Calculated properties

1. Ge3STe2 (space group I4/mmm): PET-OMAD-S (machine-learned potential) volume 24 Å³/atom
2. L12 Pt3Sn: SCAN volume 16 Å³/atom [experimental value: volume = 16.00 Å³/atom (diffraction)]
3. NiSi2 (space group Fm-3m), at 12 GPa: GFN1-xTB (tight binding) volume 14 Å³/atom [experimental value: NiSi2 (Fm-3m) at ambient pressure: volume = 13.17 Å³/atom (diffraction)]
4. HfZrO4 (space group Pmmn), -2% (001) biaxial strain: PBEsol volume 11 Å³/atom
5. PbBiSbTe4 (space group I-4m2): LDA volume 34 Å³/atom
6. AlF3 (space group Pm-3m): r2SCAN volume 12 Å³/atom [experimental value: AlF3 (R-3c): volume = 10.92 Å³/atom (diffraction)]
7. Sr2NbZrO6 (space group P4/mmm): PBE volume 14 Å³/atom
8. Ga4C (space group Pm-3m): r2SCAN volume 16 Å³/atom
9. AuCuSn2 (space group P-3m1), +3% uniaxial strain along [0001]: PBEsol volume 21 Å³/atom
10. Fe2Co2PtNi (space group Amm2), -1.2% (010) biaxial strain: PET-OMat-S (machine-learned potential) volume 12 Å³/atom
11. La2TiScO6 (space group P4/mmm): SevenNet-0 (machine-learned potential) volume 13 Å³/atom
12. SnSi3Ge4 (space group R3m), -1.2% (10-10) biaxial strain: GFN1-xTB (tight binding) volume 24 Å³/atom
13. GdPtHgCd (space group F-43m), +2.4% strain applied along the [111] axis: PBE volume 22 Å³/atom
14. KCoF3 (space group P4/mmm): SevenNet-l3i5 (machine-learned potential) volume 14 Å³/atom [experimental value: KCoF3 (Pm-3m): volume = 13.49 Å³/atom (diffraction)]
15. Hf3Al5 (space group Pmmm): PBEsol volume 18 Å³/atom
16. CsCl-type CoAl, -1% (001) biaxial strain: EAM (force field) volume 13 Å³/atom